Ni3Si (trinickel silicide) (Pm-3m) by DFT (PBEsol) -> cell parameter a 3.461 Å, density 8.179 g/cc, mean nearest-neighbour distance 2.447 Å [measured: a = 3.504 Å (Cu3Au type), density 7.87 g/cm³]
chalcopyrite silver gallium telluride by DFT (r2SCAN) -> single-crystal elastic constant C33 58.70 GPa, single-crystal elastic constant C44 24.21 GPa, Poisson's ratio νH in the Hill approximation 0.329, speed of sound (longitudinal, polycrystalline) 3.460 km/s, aggregate shear-wave velocity VS 1.747 km/s, θD from the mean sound velocity 186.2 K [measured: longitudinal speed of sound 2.99 km/s, Debye temperature 212 K (chalcopyrite)]
cubic boron arsenide (F-43m) by DFT (PBEsol) -> low-frequency dielectric constant 10.0
CoNi2Si6 (Immm) by DFT (PBEsol) -> mean atomic volume 12.7 Å³/atom
NiCu3 (Fm-3m) by DFT (LDA) -> mean atomic volume 10.7 Å³/atom
PbSi7C8 (Pm) by DFT (PBEsol) -> incompressibility 202 GPa
InGa2AlP4 (Cm), +1% biaxial strain in the (010) plane by GFN1-xTB (tight binding) -> E(ε) − E(0) 1.934 meV/atom, average in-plane stress (σxx + σyy)/2 (tensile > 0) 1.345 GPa
tetragonal barium titanate, +1.5% biaxial strain in the (001) plane, other dimensions held by hybrid DFT (HSE06) -> calculated Eg 3.26 eV [measured: unstrained BaTiO3 (P4mm): band gap 3.2 eV]
3C-silicon carbide by DFT (LDA) -> total energy with respect to the P3m1 structure -547.8 meV/atom
SrCaHf2O6 (Fm-3m) by DFT (PBEsol) (remark: without LO-TO splitting) -> highest phonon wavenumber at q = 0 (without LO–TO splitting) 883 cm^-1
TlBr, sheet by DFT (PBE) -> valence band maximum below the vacuum level 5.42 eV
La2CdSiO6 (P4/mmm) by DFT (PBE) (remark: doubtful) -> N(E) within ~0.2 eV of EF 0.077 states/eV per atom
CaGa6 (Pm-3m) by DFT (PBEsol) (remark: doubtful: the cell is unstable against strain in DFT) -> single-crystal elastic constant C11 96.97 GPa, single-crystal elastic constant C12 11.30 GPa, single-crystal elastic constant C44 -15.40 GPa
WV3O8 (C2/m) by DFT (r2SCAN) -> average V-site bond length (6 nearest neighbors) 1.971 Å
Hg2O (Pn-3m) by WC -> N(E) within ~0.2 eV of EF 0.223 states/eV per atom
defect chalcopyrite zinc gallium selenide, +2% biaxial strain in the (001) plane, other dimensions held by DFT (PBEsol) -> orientationally averaged effective hole mass (harmonic average) 0.291 m_e, E(ε) − E(0) 4.661 meV/atom, average in-plane stress (σxx + σyy)/2 (tensile > 0) 1.679 GPa